| Crystal | Space group | System | observed | Theory | V/N [Å3/atom] |
|---|---|---|---|---|---|
| MgCr4Te8 | R-3m | - | - | MACE-MPA-0 (machine-learned potential) | 27.5 |
| ordered Ga0.5Al0.25In0.25As0.75Sb0.25 | Pmm2 | (010) in-plane biaxial strain of -1.5% | - | GFN1-xTB (tight binding) | 24.2 |
| AgGa | Pm-3m | - | volume = 15.94 Å³/atom (diffraction) | GGA-PBEsol | 16.9 |
| Ba3Zr3Sn2C2 | P-4m2 | - | - | PET-MAD-S 1.6 (machine-learned potential) | 25.9 |
| SnGe9Si6 | P3m1 | - | - | CHGNet 0.3.0 (machine-learned potential) | 23.1 |
| RuBiFe2O6 | R3 | external pressure of 3 GPa | - | PET-OMat-S (machine-learned potential) | 11.7 |
| Nb3N2 | R-3m | +2% biaxial strain in the (0001) plane | - | GGA-PBE | 12.8 |
| ordered Si0.5Ge0.5 | Cm | -3% [100] uniaxial strain | - | PET-OMat-S (machine-learned potential) | 21.6 |
| In6GaPAs6 | Imm2 | - | - | SevenNet-0+D3(BJ) (machine-learned potential) | 27.1 |
| ordered Zr0.5Ti0.5Si | Pmc21 | +2% [100] uniaxial strain | - | CHGNet 0.3.0 (machine-learned potential) | 16.6 |
| FeB-type YPt | - | +2.4% [001] uniaxial strain | - | GGA-PBEsol | 21.5 |
| Sn3SiO8 | R-3 | +1.6% biaxial strain in the (0001) plane | - | rigid-ion Morse (force field) | 10.5 |